Computed values

We ran optB88-vdW on antiperovskite Ni3ZnC and found that its density of electronic states g(E) within roughly 0.2 eV on either side of the Fermi level is 0.959 states/eV per atom. When MgCdSe2 (#115) is calculated with PET-OMAD-S (machine-learned potential), the isotropic shear modulus μ (Hill approximation) is 13.18 GPa, the E_VRH is 36.31 GPa, the maximum zone-centre vibrational frequency of the computational cell is 279.2 1/cm, the ΔE_mix vs. F-43m MgSe and F-43m CdSe is 2.535 meV atom⁻¹, the ν (Hill average) is 0.377 and the longitudinal sound velocity v_l (polycrystalline) is 3.850 km s⁻¹. When Cs2BiF6 (P-3m1) is calculated with r2SCAN+D3(BJ), the calculated band-gap energy is 0.00 eV. We ran PET-OMAD-S (machine-learned potential) on K7NaSe4 (#215) and found that its ΔE_f is -1.07 eV per atom. When LaPtCuGa (#160) is calculated with MACE-MPA-0 (machine-learned potential), the isotropic shear modulus μ (Hill approximation) is 25.51 GPa, the E_VRH is 67.95 GPa, the C11 is 115.4 GPa, the C12 is 52.88 GPa, the C13 is 48.21 GPa and the C33 is 85.51 GPa. We ran OFR2 on Hf8CN (#225) (keeping the Ti8CN lattice) and found that its density of electronic states g(E) within roughly 0.2 eV on either side of the Fermi level is 0.716 states/eV per atom. When SrZrSi2O7 (#5) is calculated with rigid-ion Morse (force field), the bulk elastic modulus is 147 GPa. Experimentally, ZnO (P63mc) has a highest zone-centre phonon of 552 cm⁻¹ (the silent B1 mode, at 10 K, by inelastic neutron scattering, on a single crystal). We ran r²SCAN on body-centered tetragonal ZnO (remark: without LO-TO splitting) and found that its top zone-centre optical mode is 589 1/cm. We ran PET-OMAD-S (machine-learned potential) on Sr2SnTe3 (#71) and found that its bulk elastic modulus is 37 GPa. When Zr2V2SnGe (#74) is calculated with optPBE-vdW, the calculated band-gap energy is 0.00 eV. We ran MACE-MPA-0 (machine-learned potential) on LaYMn2Co2P4 (C222) (remark: without LO-TO splitting) and found that its top zone-centre optical mode is 335 1/cm. We ran N12 on Cu4MnSe4 (I-42m) (at 4 GPa) and found that its density of electronic states g(E) within roughly 0.2 eV on either side of the Fermi level is 0.340 states/eV per atom, its spin polarization near E_F is 99.82 % and its highest spin magnetic moment among all atomic sites is 2.935 Bohr magnetons. When Mg3Au2Ag (P4/mmm) is calculated with AM05, the calculated band-gap energy is 0.00 eV. We ran mBEEF on Au5In (C2/m) (remark: doubtful: it includes the strain energy of another functional's geometry) and found that its ΔE_f is -0.10 eV per atom. We ran HISS on Na2Ga2TeSe3 (#5) and found that its lowest zone-center optical phonon frequency (negative if imaginary) is 51.87 1/cm. When RhCu2Al3 (#65) is calculated with GGA-PBEsol, the calculated band-gap energy is 0.00 eV.